Calculated properties

| compound | symmetry | case | method | remark | result | observed |
|---|---|---|---|---|---|---|
| ZnMn2CrO6 | R3 | +0.75% biaxial strain in the (0001) plane | PBEsol+DMFT | - | long-time d-shell moment in the paramagnet (maximum over sites) 3.760 μ_B; largest instantaneous d-shell magnetic moment 3.866 μ_B | - |
| BaTeWO6 | P3 | - | WC | - | mean atomic volume 16.2 Å^3/atom | - |
| Co2Pd5Ni5 | C2/m | - | SevenNet-0 (machine-learned potential) | without LO-TO splitting | highest phonon wavenumber at q = 0 (without LO–TO splitting) 243 cm-1 | - |
| Bi4Ti3O12 | I4/mmm | - | HSE06 | - | E_onset (α = 10 μm⁻¹) 4.417 eV; 589 nm reflectivity 19.43 %; index of refraction at 589 nm 2.576; k (589 nm) 0.000; index of refraction at 193 nm 2.554; k (193 nm) 1.882 | Bi4Ti3O12 (phase not stated): refractive index 2.6725 (at 589 nm) |
| RuI3 | P-31m | - | rVV10 | - | elastic constant C13 9.10 GPa; elastic constant C33 27.35 GPa; elastic constant C44 4.79 GPa; largest local magnetic moment (spin contribution) 0.511 μ_B; Poisson's ratio (Voigt–Reuss–Hill average) 0.307 | - |
| CoPt | P-3m1 | - | PBEsol+SOC | - | N(E) within ~0.2 eV of E_F 0.777 states/eV per atom; largest local magnetic moment (spin contribution) 1.851 μ_B; maximum on-site orbital magnetic moment (absolute value) 0.086 μ_B | CoPt (CuAuI type, P4/mmm): ordered moment 1.6 μB (for Co, ordered) |
| paraelectric LiNbO3 | R-3c | - | SevenNet-l3i5 (machine-learned potential) | - | mean atomic volume 11.1 Å^3/atom | volume 10.29 Å³/atom (diffraction) |
| Sr2SeI2 | P-3m1 | on the lattice of Sr2TeI2 | HSE06+BSE | - | median optical transition energy 5.925 eV | - |
| MoNi7 | P-6m2 | - | MS-B86bl | - | enthalpy of formation 0.04 eV atom⁻¹ | - |
| TiSi | P4/mmm | - | PET-OMAD-S (machine-learned potential) | doubtful: the cell is unstable against strain in DFT | shear modulus (VRH average) 40.71 GPa; polycrystalline Young's modulus (Hill) 112.1 GPa; elastic constant C11 270.9 GPa; elastic constant C12 63.39 GPa; elastic constant C13 103.0 GPa; elastic constant C33 289.7 GPa | TiSi (Pnma): Young's modulus 264 GPa (polycrystal, nanoindentation at 50 mN) |
| magnetite (Fe3O4) | Fd-3m | +3% shear strain between [110] and [001] | SevenNet-0 (machine-learned potential) | - | strain energy E_s -1.789 meV/atom; shear stress 1.045 GPa | - |
| In3Ga2Sb5 | C2 | - | SevenNet-l3i5 (machine-learned potential) | - | mean atomic volume 33.7 Å^3/atom | - |
| AuIn2 | Fm-3m | +1.8% shear strain between [001] and [110] | r2SCAN | doubtful: the k-mesh, or the interpolation on it, may be too coarse | N(E) within ~0.2 eV of E_F 0.332 states/eV per atom; Fermi velocity averaged over the Fermi surface 11.99 10⁵ m/s | - |
| HfZrCuNiSn4 | Pmm2 | on the lattice of HfZrCuAgSn4 | r2SCAN | - | N(E) within ~0.2 eV of E_F 0.596 states/eV per atom | - |
| C3Si | Pmma | +4.5% biaxial strain in the (001) plane | PBEsol | - | mean atomic volume 8.5 Å^3/atom | - |
| Na2Zn2AsP | P-4m2 | - | r2SCAN | - | effective mass of electrons 0.06 m₀ | - |